Relaxed structures from a DFT study of interstitial Mn in GaP (F-43m)

They can include metastable forms and reference structures, such as a clean host or a free molecule. Learned potentials proposed many of the starting structures, and made any amorphous part.

A periodic cell (Ga27MnP27, charge -1, net moment 2 μB), relaxed in HSE06:
55
Lattice="-8.178 0 8.178 0 8.178 8.178 -8.178 8.178 0" pbc="T T T"
Ga -0.021 0.024 0.007
Ga -2.698 0.026 2.682
P -4.078 4.077 4.085
P -6.805 6.804 4.077
P -9.519 9.536 4.081
Ga -5.442 5.447 5.446
Ga -8.18 8.153 5.447
Ga -5.445 10.807 5.437
Ga -10.883 10.893 5.447
Ga -5.428 0.031 5.455
Ga -8.181 13.591 5.486
P -6.801 4.072 6.807
P -9.542 6.795 6.808
P -4.072 6.803 6.809
P -12.242 9.536 6.813
P -6.813 9.502 6.813
P -9.528 12.246 6.827
Ga -8.16 5.449 8.169
Ga -10.895 8.165 8.169
Ga -5.448 8.151 8.179
Ga -13.614 10.887 8.176
Ga -8.164 10.878 8.171
Ga -10.889 13.616 8.171
Ga -5.477 13.615 8.207
P -9.535 4.092 9.522
P -12.252 6.796 9.527
P -14.985 9.539 9.545
P -9.525 9.512 9.539
P -4.089 9.546 9.51
P -12.233 12.242 9.526
P -6.823 12.251 9.54
P -9.53 14.973 9.531
P -6.795 6.792 9.554
Ga -8.178 2.741 10.888
Ga -10.889 5.445 10.902
Ga -13.616 8.157 10.883
Ga -8.155 8.159 10.907
Ga -10.891 10.879 10.899
Ga -5.445 10.894 10.892
Ga -13.571 13.593 10.87
Ga -8.172 13.619 10.896
P -12.245 9.5 12.25
P -9.526 12.248 12.246
P -12.218 15.044 12.225
P -9.506 6.788 12.268
P -6.799 9.529 12.258
P -14.966 12.22 12.258
Ga -10.878 8.151 13.615
Ga -8.167 10.889 13.614
Mn -13.627 13.58 13.613
Ga -10.867 13.615 13.585
P -9.548 9.547 14.975
P -12.294 12.251 14.96
P -15.007 15.042 15.022
Ga -10.905 10.927 16.332

A periodic cell (Ga27MnP27, charge +3, net moment 2 μB), relaxed in HSE06:
55
Lattice="-8.178 0 8.178 0 8.178 8.178 -8.178 8.178 0" pbc="T T T"
Ga -0.072 0.086 0.075
Ga -2.695 2.707 0.056
Ga -5.47 5.466 0.122
Ga -2.678 0.089 2.681
Ga -0.053 2.711 2.695
Ga -2.755 5.461 2.748
Ga -5.457 2.751 2.751
Ga -8.177 5.471 2.753
Ga -5.469 8.175 2.756
P -4.101 4.094 4.106
P -6.821 6.811 4.11
P -9.543 9.554 4.131
Ga -5.464 0.135 5.464
Ga -2.755 2.749 5.464
Ga -8.182 2.753 5.472
Ga -10.808 5.466 5.463
Ga -5.463 5.46 5.465
Ga -0.143 5.47 5.471
Ga -8.176 8.175 5.46
Ga -2.757 8.18 5.473
Ga -5.459 10.805 5.474
P -6.823 4.095 6.826
P -9.54 6.836 6.844
P -4.104 6.809 6.825
P -6.844 9.527 6.843
P -9.568 12.248 6.845
P -12.262 9.548 6.851
Ga -5.467 2.752 8.178
Ga -8.183 5.457 8.176
Ga -2.75 5.467 8.179
Ga -10.905 8.193 8.204
Ga -5.455 8.181 8.174
Ga -8.189 10.911 8.196
P -6.847 6.839 9.528
P -4.12 9.548 9.549
P -12.261 12.251 9.542
P -9.554 4.114 9.557
P -12.267 6.835 9.566
P -14.976 9.549 9.563
P -9.546 9.548 9.558
P -6.843 12.252 9.573
P -9.555 14.973 9.556
Ga -5.461 5.472 10.785
Ga -8.196 8.191 10.912
Ga -10.911 10.907 10.917
P -9.577 6.837 12.263
P -12.267 9.53 12.266
P -6.849 9.56 12.261
P -14.992 12.263 12.296
P -9.538 12.254 12.262
P -12.254 14.997 12.253
Mn -13.656 13.69 13.63
P -9.558 9.546 14.986
P -12.268 12.245 15.017
P -15.032 14.998 15.03

A periodic cell (Ga27MnP27, charge -3), relaxed in HSE06:
55
Lattice="-8.178 0 8.178 0 8.178 8.178 -8.178 8.178 0" pbc="T T T"
Ga -2.734 0.021 2.74
P -4.072 4.081 4.078
P -6.806 6.835 4.082
P -9.523 9.575 4.088
Ga -5.445 5.45 5.441
Ga -8.166 8.207 5.456
Ga -10.919 10.874 5.474
Ga -8.154 13.624 5.572
P -6.811 4.074 6.81
P -9.525 6.821 6.792
P -4.088 6.841 6.801
P -12.29 9.453 6.76
P -6.801 9.585 6.785
P -9.566 12.251 6.828
Ga -13.629 10.824 8.136
Ga -8.194 5.442 8.183
Ga -2.73 5.445 8.163
Ga -10.927 8.139 8.167
Ga -5.458 8.225 8.154
Ga -0.04 8.181 8.212
Ga -8.18 10.904 8.18
Ga -5.526 13.603 8.193
P -12.293 6.792 9.544
P -6.808 6.837 9.499
P -9.538 9.5 9.539
P -4.08 9.572 9.527
P -12.245 12.212 9.467
P -9.53 4.059 9.557
P -15.008 9.553 9.559
P -6.828 12.245 9.577
P -9.572 14.975 9.569
Ga -5.407 5.437 10.785
Ga -10.872 5.476 10.899
Ga -8.166 8.142 10.93
Ga -13.606 8.214 10.9
Ga -10.905 10.887 10.894
Ga -5.468 10.87 10.924
Ga -8.175 13.618 10.909
Ga -16.262 10.979 10.988
P -9.499 12.218 12.248
P -14.961 12.459 12.207
P -12.204 14.933 12.176
P -9.52 6.796 12.322
P -6.764 9.459 12.298
P -12.307 9.615 12.298
Ga -10.905 8.223 13.605
Ga -8.15 10.837 13.624
Ga -13.671 11.038 13.647
Ga -10.847 13.608 13.588
Ga -13.632 16.142 13.634
Mn -13.866 13.534 13.896
P -9.561 9.559 15.01
P -12.224 12.397 14.971
P -15.051 15.084 15.112
Ga -10.963 10.983 16.295

A periodic cell (Ga27MnP27, charge -3), relaxed in HSE06:
55
Lattice="-8.178 0 8.178 0 8.178 8.178 -8.178 8.178 0" pbc="T T T"
Ga -8.208 8.166 0.046
Ga -5.453 2.728 2.733
Ga -8.161 5.439 2.729
Ga -8.186 10.876 2.732
P -4.079 4.105 4.078
P -6.806 6.833 4.086
P -9.552 9.544 4.103
Ga -5.441 5.457 5.447
Ga -2.738 2.729 5.46
Ga -10.799 5.459 5.458
Ga -8.159 8.2 5.455
Ga -5.465 10.905 5.486
Ga -8.191 13.607 5.47
P -6.816 4.092 6.818
P -4.078 6.831 6.812
P -9.504 6.853 6.817
P -12.274 9.547 6.799
P -6.813 9.541 6.82
P -9.557 12.268 6.814
Ga -8.183 5.451 8.188
Ga -10.922 8.173 8.166
Ga -5.447 8.197 8.17
Ga -13.628 10.891 8.179
Ga -8.172 10.924 8.168
Ga -2.733 10.882 8.174
Ga -10.898 13.617 8.168
Ga -5.495 13.616 8.185
P -9.538 4.073 9.537
P -12.286 6.817 9.525
P -6.811 6.845 9.515
P -14.994 9.537 9.541
P -9.542 9.534 9.538
P -12.25 12.267 9.512
P -4.088 9.54 9.555
P -6.82 12.266 9.559
P -9.549 14.98 9.559
Ga -5.455 5.452 10.824
Ga -10.894 5.474 10.884
Ga -13.604 8.198 10.903
Ga -8.171 8.171 10.915
Ga -10.9 10.916 10.899
Ga -10.916 16.324 10.933
P -15.006 12.311 12.112
P -9.533 6.813 12.274
P -6.804 9.55 12.264
P -12.269 9.576 12.276
P -9.507 12.263 12.25
P -12.296 14.952 12.297
Ga -10.897 8.194 13.609
Ga -5.465 8.169 13.628
Ga -8.175 10.889 13.634
Mn -13.917 13.308 13.912
P -9.534 9.53 15
P -12.11 12.35 15.017
P -15.03 15.121 14.997

A periodic cell (Ga27MnP27, charge -2, net moment 1 μB), relaxed in HSE06 with forces of up to 0.10 eV/Å left:
55
Lattice="-8.178 0 8.178 0 8.178 8.178 -8.178 8.178 0" pbc="T T T"
Ga -5.448 5.457 0.05
Ga -8.168 10.883 2.719
P -4.076 4.07 4.081
P -6.805 6.81 4.077
P -9.531 9.521 4.081
Ga -5.439 5.446 5.443
Ga -10.844 5.456 5.435
Ga -8.16 8.178 5.45
Ga -10.895 10.867 5.443
Ga -0.027 5.44 5.455
P -6.801 4.071 6.805
P -9.516 6.817 6.813
P -4.073 6.811 6.808
P -12.266 9.509 6.799
P -6.794 9.549 6.793
P -9.537 12.244 6.804
Ga -8.171 5.436 8.176
Ga -10.895 8.17 8.167
Ga -5.448 8.182 8.162
Ga -13.622 10.867 8.168
Ga -8.159 10.898 8.164
Ga -10.889 13.608 8.166
Ga -8.189 16.324 8.182
P -9.535 4.067 9.53
P -12.245 6.82 9.549
P -6.809 6.82 9.521
P -14.984 9.518 9.531
P -9.526 9.531 9.532
P -4.074 9.524 9.529
P -12.252 12.243 9.519
P -6.8 12.245 9.546
P -9.528 14.955 9.533
Ga -5.43 5.442 10.839
Ga -10.883 5.44 10.897
Ga -13.612 8.181 10.902
Ga -8.159 8.172 10.903
Ga -10.897 10.895 10.901
Ga -5.438 10.865 10.902
Ga -8.166 13.607 10.898
Ga -10.876 16.322 10.877
P -15.027 12.295 12.195
P -12.225 15.01 12.22
P -9.531 6.817 12.26
P -6.788 9.507 12.277
P -12.271 9.552 12.269
P -9.522 12.246 12.261
Ga -10.9 8.181 13.611
Ga -13.622 10.918 13.621
Ga -8.163 10.869 13.622
Mn -13.622 13.502 13.621
Ga -13.612 16.296 13.628
P -9.534 9.523 14.983
P -12.222 12.314 15.026
P -15.01 15.014 15.024
Ga -10.905 10.894 16.332

A periodic cell (Ga27MnP27, charge +4, net moment 1 μB), relaxed in HSE06 with forces of up to 0.13 eV/Å left:
55
Lattice="-8.178 0 8.178 0 8.178 8.178 -8.178 8.178 0" pbc="T T T"
Ga -2.696 2.713 0.049
Ga -0.061 0.09 0.064
Ga -5.463 5.454 0.155
Ga -2.639 0.124 2.621
Ga -0.067 2.695 2.677
Ga -5.468 2.754 2.762
Ga -8.172 5.466 2.762
Ga -2.752 5.469 2.764
Ga -5.47 8.185 2.76
P -4.102 4.092 4.107
P -6.819 6.807 4.112
P -9.554 9.555 4.139
Ga -5.445 0.156 5.439
Ga -2.765 2.748 5.474
Ga -8.183 2.758 5.473
Ga -10.781 5.463 5.465
Ga -5.463 5.469 5.471
Ga -0.131 5.458 5.463
Ga -8.179 8.18 5.461
Ga -2.744 8.185 5.471
Ga -5.458 10.798 5.471
P -6.821 4.093 6.825
P -4.099 6.813 6.819
P -6.842 9.519 6.84
P -9.565 12.249 6.844
P -9.536 6.831 6.851
P -12.267 9.556 6.866
Ga -5.472 2.758 8.189
Ga -8.181 5.459 8.184
Ga -2.756 5.46 8.166
Ga -10.911 8.198 8.209
Ga -5.458 8.182 8.173
Ga -8.19 10.912 8.193
P -6.849 6.839 9.531
P -9.547 9.545 9.55
P -4.137 9.565 9.542
P -12.253 12.255 9.545
P -9.561 4.119 9.556
P -12.262 6.832 9.579
P -14.976 9.551 9.563
P -6.85 12.246 9.579
P -9.551 14.954 9.55
Ga -5.458 5.475 10.774
Ga -8.201 8.203 10.912
Ga -10.913 10.906 10.918
P -9.559 6.833 12.265
P -12.262 9.521 12.271
P -6.858 9.563 12.264
P -15.002 12.238 12.279
P -9.539 12.25 12.26
P -12.272 14.968 12.294
Mn -13.686 13.674 13.633
P -9.559 9.556 14.983
P -12.299 12.276 14.997
P -15.011 14.977 15.044

A periodic cell (Ga27MnP27, charge +3, net moment 4 μB), relaxed in HSE06 with forces of up to 0.12 eV/Å left:
55
Lattice="-8.178 0 8.178 0 8.178 8.178 -8.178 8.178 0" pbc="T T T"
Ga -0.081 0.093 0.082
Ga -2.684 2.691 0.069
Ga -5.469 5.47 0.127
Ga -2.67 0.092 2.671
Ga -0.068 2.692 2.684
Ga -5.459 2.753 2.747
Ga -8.18 5.47 2.751
Ga -2.751 5.458 2.752
Ga -5.47 8.177 2.755
P -4.103 4.09 4.107
P -6.823 6.809 4.108
P -9.547 9.545 4.129
Ga -5.465 0.144 5.465
Ga -8.183 2.752 5.471
Ga -2.745 2.752 5.462
Ga -10.805 5.469 5.461
Ga -5.464 5.46 5.466
Ga -0.126 5.472 5.471
Ga -8.176 8.178 5.461
Ga -2.753 8.177 5.471
Ga -5.463 10.807 5.466
P -6.824 4.091 6.826
P -9.537 6.834 6.846
P -4.104 6.809 6.825
P -6.841 9.528 6.844
P -12.26 9.561 6.849
P -9.566 12.254 6.846
Ga -5.47 2.752 8.184
Ga -8.179 5.458 8.179
Ga -2.748 5.47 8.182
Ga -10.91 8.195 8.198
Ga -5.458 8.178 8.177
Ga -8.193 10.911 8.196
P -6.845 6.835 9.537
P -4.127 9.545 9.549
P -12.263 12.253 9.541
P -9.554 4.117 9.555
P -12.261 6.834 9.572
P -14.979 9.544 9.562
P -9.554 9.547 9.555
P -6.843 12.254 9.569
P -9.552 14.972 9.556
Ga -5.458 5.472 10.803
Ga -8.198 8.197 10.91
Ga -10.913 10.912 10.915
P -12.241 15.025 12.246
P -9.57 6.835 12.262
P -12.264 9.527 12.266
P -6.847 9.563 12.26
P -15.027 12.233 12.259
P -9.539 12.254 12.265
Mn -13.647 13.679 13.64
P -9.559 9.545 14.981
P -12.256 12.235 15.03
P -15.041 15.025 15.045

A periodic cell (Ga27MnP27, charge +4, net moment 5 μB), relaxed in HSE06 with forces of up to 0.10 eV/Å left:
55
Lattice="-8.178 0 8.178 0 8.178 8.178 -8.178 8.178 0" pbc="T T T"
Ga -0.079 0.087 0.079
Ga -2.683 2.695 0.069
Ga -5.473 5.471 0.124
Ga -2.673 0.088 2.674
Ga -0.069 2.694 2.684
Ga -5.461 2.757 2.749
Ga -8.181 5.477 2.749
Ga -5.47 8.19 2.75
Ga -2.751 5.469 2.752
P -4.104 4.086 4.108
P -6.823 6.806 4.107
P -9.549 9.542 4.127
Ga -5.465 0.134 5.465
Ga -8.181 2.757 5.468
Ga -2.747 2.755 5.464
Ga -10.806 5.471 5.458
Ga -5.464 5.475 5.467
Ga -0.125 5.472 5.475
Ga -8.18 8.189 5.461
Ga -2.748 8.191 5.471
Ga -5.464 10.817 5.467
P -6.823 4.085 6.826
P -9.539 6.827 6.844
P -4.102 6.807 6.826
P -6.841 9.521 6.843
P -12.261 9.554 6.847
P -9.569 12.247 6.848
Ga -5.467 2.756 8.184
Ga -8.178 5.469 8.179
Ga -2.746 5.477 8.184
Ga -10.912 8.204 8.197
Ga -5.458 8.19 8.181
Ga -8.194 10.92 8.196
P -6.843 6.828 9.539
P -12.26 12.248 9.539
P -9.553 4.114 9.555
P -12.265 6.826 9.57
P -14.982 9.542 9.558
P -9.554 9.538 9.554
P -4.125 9.543 9.552
P -6.845 12.248 9.572
P -9.553 14.971 9.556
Ga -5.455 5.472 10.804
Ga -8.196 8.205 10.912
Ga -10.913 10.919 10.914
P -12.24 15.022 12.244
P -9.568 6.827 12.265
P -12.265 9.521 12.267
P -6.846 9.555 12.262
P -15.031 12.228 12.255
P -9.538 12.248 12.262
Mn -13.648 13.664 13.639
P -9.556 9.543 14.984
P -12.252 12.23 15.034
P -15.042 15.023 15.046

A periodic cell (Ga27MnP27, charge +2, net moment 5 μB), relaxed in DD-RSH-CAM:
55
Lattice="-8.178 0 8.178 0 8.178 8.178 -8.178 8.178 0" pbc="T T T"
Ga -0.074 0.073 0.075
Ga -2.676 2.674 0.077
Ga -5.463 5.464 0.133
Ga -2.678 0.072 2.679
Ga -0.075 2.675 2.677
Ga -5.46 2.748 2.751
Ga -8.178 5.468 2.753
Ga -2.752 5.456 2.754
Ga -5.469 8.172 2.754
P -4.106 4.101 4.108
P -6.821 6.818 4.11
P -9.55 9.547 4.129
Ga -5.466 0.138 5.466
Ga -8.18 2.749 5.471
Ga -2.749 2.748 5.462
Ga -10.799 5.462 5.466
Ga -5.465 5.46 5.467
Ga -0.132 5.464 5.464
Ga -8.177 8.172 5.462
Ga -2.751 8.173 5.47
Ga -5.462 10.802 5.464
P -6.824 4.1 6.825
P -9.538 6.841 6.849
P -4.106 6.819 6.824
P -6.839 9.533 6.842
P -9.569 12.259 6.848
P -12.257 9.569 6.852
Ga -5.47 2.748 8.181
Ga -8.177 5.456 8.177
Ga -2.75 5.468 8.179
Ga -10.907 8.196 8.2
Ga -5.46 8.173 8.178
Ga -8.19 10.909 8.192
P -6.849 6.843 9.539
P -12.261 12.259 9.537
P -9.552 4.126 9.555
P -12.257 6.843 9.572
P -14.979 9.547 9.557
P -4.128 9.548 9.553
P -9.555 9.563 9.554
P -6.845 12.259 9.572
P -9.552 14.977 9.556
Ga -5.465 5.463 10.798
Ga -8.2 8.198 10.906
Ga -10.916 10.911 10.917
P -15.047 12.233 12.24
P -12.24 15.041 12.243
P -9.569 6.845 12.258
P -12.264 9.531 12.266
P -6.851 9.569 12.258
P -9.536 12.259 12.263
Mn -13.644 13.652 13.644
P -9.555 9.547 14.981
P -15.045 15.041 15.048
P -12.237 12.232 15.051

A periodic cell (Ga27MnP27, charge +1, net moment 4 μB), relaxed in DD-RSH-CAM with forces of up to 0.11 eV/Å left:
55
Lattice="-8.178 0 8.178 0 8.178 8.178 -8.178 8.178 0" pbc="T T T"
Ga -2.767 5.496 2.787
Ga -5.419 8.136 2.759
Ga -8.21 10.908 2.841
P -4.086 4.071 4.093
P -6.826 6.807 4.087
P -9.556 9.52 4.099
Ga -5.397 5.492 5.409
Ga -2.762 8.126 5.409
Ga -8.175 8.179 5.452
Ga -10.894 10.896 5.453
Ga -5.452 10.894 5.458
Ga -8.176 13.611 5.456
P -6.745 4.117 6.778
P -9.561 6.828 6.786
P -4.081 6.81 6.831
P -12.24 9.513 6.794
P -6.815 9.536 6.811
P -9.536 12.256 6.81
Ga -8.21 5.518 8.148
Ga -13.49 10.901 8.148
Mn -8.146 2.716 8.209
Ga -10.894 8.174 8.18
Ga -5.457 8.181 8.174
Ga -8.177 10.896 8.172
Ga -2.793 10.918 8.171
Ga -10.889 13.612 8.17
Ga -5.453 13.616 8.181
Ga -8.181 16.229 8.168
P -12.266 6.809 9.531
P -6.811 6.812 9.531
P -9.537 9.535 9.536
P -4.098 9.532 9.547
P -6.813 12.256 9.535
P -9.582 4.135 9.601
P -14.957 9.509 9.552
P -12.245 12.275 9.555
P -9.551 14.967 9.553
Ga -5.454 5.449 10.894
Ga -8.174 8.177 10.888
Ga -2.725 8.173 10.897
Ga -10.89 10.894 10.897
Ga -5.454 10.901 10.897
Ga -8.169 13.613 10.895
P -6.801 9.526 12.249
P -9.516 6.814 12.272
P -12.263 9.546 12.264
P -14.973 12.27 12.276
P -9.551 12.278 12.253
P -12.274 14.994 12.253
Ga -8.178 10.914 13.549
Ga -5.448 8.173 13.622
Ga -10.91 13.633 13.615
P -9.562 9.488 14.962
P -12.274 12.278 14.976
P -14.971 14.967 14.973

A periodic cell (Ga27MnP27, net moment 3 μB), relaxed in DD-RSH-CAM:
55
Lattice="-8.178 0 8.178 0 8.178 8.178 -8.178 8.178 0" pbc="T T T"
Ga -0.038 0.04 0.039
Ga -2.702 2.706 0.01
Ga -5.478 5.455 0.079
Ga -2.661 0.042 2.661
Ga -2.723 5.437 2.722
Ga -5.443 8.159 2.715
P -4.081 4.074 4.085
P -6.803 6.803 4.076
P -9.514 9.545 4.085
Ga -5.441 5.442 5.444
Ga -10.803 5.463 5.408
Ga -8.167 8.157 5.436
Ga -5.444 10.752 5.448
Ga -10.898 10.89 5.445
Ga -0.082 5.456 5.477
Ga -2.712 8.159 5.45
P -6.799 4.071 6.804
P -9.52 6.811 6.812
P -4.072 6.801 6.81
P -12.254 9.525 6.801
P -6.821 9.497 6.826
P -9.544 12.24 6.823
Ga -8.159 5.44 8.159
Ga -10.9 8.158 8.164
Ga -5.435 8.154 8.174
Ga -13.609 10.89 8.161
Ga -8.171 10.881 8.174
Ga -10.89 13.615 8.175
P -9.528 4.094 9.529
P -12.251 6.804 9.54
P -6.813 6.807 9.525
P -14.97 9.544 9.541
P -9.527 9.516 9.533
P -4.089 9.545 9.522
P -12.239 12.241 9.526
P -6.821 12.24 9.547
P -9.524 14.981 9.53
Ga -5.403 5.464 10.814
Ga -8.184 2.705 10.871
Ga -8.16 8.158 10.906
Ga -10.887 10.88 10.893
Ga -5.446 10.889 10.906
Ga -8.169 13.615 10.894
P -12.24 9.502 12.245
P -9.517 12.241 12.244
P -12.171 15.034 12.177
P -9.543 6.807 12.25
P -6.798 9.522 12.264
P -14.987 12.221 12.265
Ga -8.158 10.889 13.616
Mn -13.613 13.624 13.621
Ga -13.612 16.344 13.621
P -9.541 9.548 14.977
P -12.257 12.228 14.977
P -15.063 15.023 15.057

A periodic cell (Ga27MnP27, charge -1, net moment 2 μB), relaxed in DD-RSH-CAM with forces of up to 0.12 eV/Å left:
55
Lattice="-8.178 0 8.178 0 8.178 8.178 -8.178 8.178 0" pbc="T T T"
Ga -5.462 5.452 0.069
Ga -2.68 0.012 2.672
Ga -0.016 2.698 2.691
Ga -5.449 8.159 2.712
P -4.069 4.078 4.076
P -6.808 6.797 4.079
P -9.531 9.536 4.079
Ga -5.438 5.44 5.441
Ga -10.826 5.45 5.421
Ga -8.175 8.159 5.437
Ga -2.708 8.152 5.447
Ga -5.443 10.769 5.438
Ga -10.89 10.892 5.448
Ga -5.431 0.051 5.453
Ga -0.041 5.437 5.469
P -6.804 4.082 6.81
P -9.524 6.81 6.809
P -4.074 6.797 6.811
P -12.243 9.537 6.822
P -6.818 9.501 6.819
P -9.53 12.247 6.817
Ga -10.877 2.71 8.178
Ga -8.167 5.444 8.171
Ga -10.888 8.165 8.171
Ga -5.434 8.158 8.176
Ga -0.038 8.187 8.202
Ga -13.618 10.892 8.172
Ga -8.162 10.885 8.173
Ga -10.89 13.61 8.168
P -9.536 4.084 9.53
P -12.25 6.817 9.54
P -6.804 6.807 9.528
P -14.985 9.533 9.531
P -9.522 9.523 9.538
P -4.079 9.545 9.524
P -12.241 12.245 9.525
P -6.813 12.25 9.544
P -9.534 14.967 9.53
Ga -5.414 5.436 10.829
Ga -10.89 5.449 10.898
Ga -8.157 8.16 10.902
Ga -10.89 10.883 10.898
Ga -5.441 10.892 10.897
Ga -8.17 13.615 10.895
P -12.242 9.499 12.244
P -14.991 12.192 12.229
P -9.524 12.251 12.249
P -12.214 15.051 12.214
P -9.525 6.805 12.26
P -6.809 9.536 12.255
Ga -8.165 10.895 13.619
Mn -13.624 13.597 13.618
P -9.537 9.541 14.975
P -12.265 12.217 14.99
P -15.016 15.055 15.034

A periodic cell (Ga27MnP27, charge +3, net moment 2 μB), relaxed in DD-RSH-CAM:
55
Lattice="-8.178 0 8.178 0 8.178 8.178 -8.178 8.178 0" pbc="T T T"
Ga -0.067 0.077 0.071
Ga -2.691 2.7 0.061
Ga -5.47 5.468 0.128
Ga -2.682 0.08 2.686
Ga -0.055 2.704 2.695
Ga -5.459 2.752 2.75
Ga -8.181 5.473 2.75
Ga -2.754 5.461 2.75
Ga -5.473 8.18 2.754
P -4.102 4.092 4.106
P -6.822 6.81 4.108
P -9.547 9.553 4.127
Ga -5.465 0.138 5.463
Ga -2.751 2.75 5.465
Ga -8.183 2.753 5.471
Ga -10.803 5.468 5.462
Ga -5.463 5.461 5.466
Ga -0.141 5.471 5.47
Ga -8.177 8.18 5.457
Ga -2.755 8.184 5.476
Ga -5.461 10.802 5.472
P -6.823 4.093 6.826
P -9.535 6.837 6.845
P -4.103 6.808 6.826
P -6.846 9.525 6.845
P -9.568 12.249 6.846
P -12.26 9.554 6.851
Ga -5.466 2.752 8.181
Ga -8.182 5.458 8.177
Ga -2.747 5.469 8.182
Ga -10.907 8.194 8.202
Ga -5.454 8.184 8.175
Ga -8.192 10.911 8.197
P -6.846 6.84 9.527
P -12.26 12.251 9.541
P -9.553 4.113 9.558
P -12.265 6.837 9.572
P -14.98 9.55 9.56
P -9.548 9.543 9.557
P -4.119 9.548 9.552
P -6.846 12.252 9.573
P -9.555 14.979 9.556
Ga -5.461 5.472 10.788
Ga -8.195 8.192 10.913
Ga -10.91 10.908 10.914
P -12.244 15.017 12.244
P -9.579 6.839 12.263
P -12.265 9.527 12.264
P -6.85 9.563 12.259
P -15.013 12.248 12.274
P -9.537 12.253 12.26
Mn -13.653 13.674 13.633
P -9.556 9.546 14.988
P -12.255 12.236 15.031
P -15.041 15.018 15.04

A periodic cell (Ga27MnP27, charge -3), relaxed in DD-RSH-CAM with forces of up to 0.11 eV/Å left:
55
Lattice="-8.178 0 8.178 0 8.178 8.178 -8.178 8.178 0" pbc="T T T"
Ga -5.464 5.465 0.057
Ga -8.212 8.187 0.081
Ga -8.122 10.922 2.802
P -4.088 4.087 4.085
P -6.813 6.829 4.08
P -9.54 9.547 4.105
Ga -10.841 5.431 5.419
Ga -5.448 5.459 5.45
Ga -8.16 8.187 5.467
Ga -10.942 10.875 5.477
P -12.307 9.462 6.746
P -6.809 4.081 6.806
P -9.524 6.809 6.81
P -4.083 6.846 6.803
P -6.805 9.582 6.799
P -9.556 12.275 6.793
Ga -10.924 8.162 8.147
Ga -13.631 10.831 8.134
Ga -8.166 5.441 8.192
Ga -2.735 5.44 8.154
Ga -5.453 8.206 8.167
Ga -8.174 10.925 8.162
P -6.813 6.851 9.53
P -9.536 9.526 9.516
P -4.08 9.562 9.535
P -12.256 12.228 9.465
P -9.525 4.076 9.566
P -12.26 6.831 9.556
P -15.004 9.562 9.581
P -6.814 12.262 9.557
P -9.573 14.975 9.559
Ga -5.418 5.436 10.803
Ga -10.888 5.459 10.906
Ga -13.618 8.195 10.905
Ga -8.166 8.175 10.925
Ga -10.904 10.893 10.878
Ga -5.467 10.877 10.914
Ga -8.166 13.621 10.89
Ga -10.899 16.351 10.898
P -9.509 12.233 12.247
P -14.987 12.394 12.215
P -12.219 14.954 12.187
P -9.546 6.833 12.286
P -6.784 9.498 12.296
P -12.285 9.599 12.263
Ga -10.912 8.222 13.615
Ga -8.152 10.851 13.629
Ga -13.644 10.955 13.632
Ga -13.669 16.16 13.596
Ga -8.175 5.511 13.684
Mn -13.851 13.485 13.916
P -9.543 9.551 15.012
P -12.203 12.329 14.978
P -15.058 15.089 15.125
Ga -10.932 10.939 16.337

A periodic cell (Ga27MnP27, charge -3, net moment 2 μB), relaxed in DD-RSH-CAM with forces of up to 0.12 eV/Å left:
55
Lattice="-8.178 0 8.178 0 8.178 8.178 -8.178 8.178 0" pbc="T T T"
Ga -0.096 0.082 0.096
Ga -2.727 2.717 0.051
Ga -0.06 2.712 2.724
Ga -5.455 2.712 2.753
P -4.094 4.099 4.093
P -6.82 6.823 4.08
P -9.568 9.548 4.104
Ga -10.793 5.437 5.428
Ga -8.174 8.194 5.442
Ga -5.416 10.81 5.43
Ga -5.447 0.027 5.464
Ga -2.749 2.716 5.457
Ga -5.457 5.452 5.453
Ga -8.211 13.626 5.511
P -6.818 4.087 6.817
P -9.52 6.838 6.809
P -4.077 6.812 6.823
P -12.272 9.549 6.826
P -6.803 9.539 6.809
P -9.553 12.252 6.818
Ga -8.172 5.465 8.178
Ga -10.917 8.158 8.175
Ga -5.437 8.187 8.182
Ga -13.637 10.895 8.197
Ga -8.172 10.908 8.173
Ga -10.881 13.61 8.177
Ga -5.535 13.631 8.206
P -9.545 4.134 9.542
P -12.295 6.81 9.522
P -6.805 6.837 9.527
P -9.527 9.522 9.528
P -12.237 12.255 9.523
P -9.536 14.98 9.546
P -4.095 9.544 9.566
P -15.006 9.578 9.568
P -6.821 12.247 9.559
Ga -5.433 5.429 10.814
Ga -10.914 5.477 10.906
Ga -13.634 8.179 10.884
Ga -8.171 8.162 10.921
Ga -10.883 10.889 10.886
Ga -8.164 13.608 10.894
Ga -10.875 16.339 10.889
P -12.239 9.506 12.24
P -14.941 12.218 12.16
P -9.511 12.255 12.233
P -9.53 6.808 12.282
P -6.816 9.544 12.278
P -12.265 15 12.262
Ga -10.881 8.17 13.633
Ga -8.188 10.891 13.635
Mn -13.755 13.577 13.762
P -12.16 12.249 14.937
P -9.574 9.575 15.003
P -15.1 15.156 15.072

A periodic cell (Ga27MnP27, charge -2, net moment 1 μB), relaxed in DD-RSH-CAM:
55
Lattice="-8.178 0 8.178 0 8.178 8.178 -8.178 8.178 0" pbc="T T T"
Ga -5.437 5.468 0.092
Ga -8.195 10.82 2.693
P -4.071 4.074 4.081
P -6.806 6.809 4.078
P -9.552 9.51 4.091
Ga -5.444 5.437 5.442
Ga -10.797 5.466 5.443
Ga -0.066 5.451 5.435
Ga -8.155 8.178 5.442
Ga -10.897 10.873 5.444
Ga -5.439 10.881 5.444
Ga -13.612 8.182 5.45
P -6.806 4.072 6.813
P -9.499 6.827 6.819
P -4.075 6.804 6.807
P -12.251 9.52 6.81
P -6.793 9.544 6.792
P -9.539 12.25 6.799
Ga -8.175 5.429 8.183
Ga -10.886 8.168 8.175
Ga -5.44 8.18 8.157
Ga -2.705 10.841 8.178
Ga -13.622 10.869 8.165
Ga -8.16 10.904 8.161
Ga -10.89 13.604 8.169
Ga -8.197 16.332 8.194
P -9.531 4.045 9.527
P -6.818 6.831 9.507
P -14.977 9.511 9.512
P -4.078 9.513 9.541
P -9.53 9.55 9.534
P -12.263 12.249 9.516
P -6.799 12.243 9.548
P -9.526 14.956 9.535
P -12.238 6.831 9.566
Ga -5.451 5.45 10.806
Ga -10.877 5.426 10.886
Ga -13.62 8.18 10.905
Ga -8.168 8.175 10.894
Ga -10.902 10.906 10.9
Ga -5.432 10.874 10.904
Ga -8.162 13.601 10.899
Ga -10.866 16.329 10.869
P -9.552 6.827 12.245
P -15.07 12.265 12.157
P -12.224 15.019 12.222
P -12.268 9.543 12.267
P -6.798 9.522 12.259
P -9.514 12.244 12.262
Ga -10.903 8.18 13.621
Ga -8.155 10.873 13.626
Mn -13.622 13.529 13.622
P -9.521 9.518 14.982
P -15.013 15.021 15.025
P -12.176 12.317 15.069
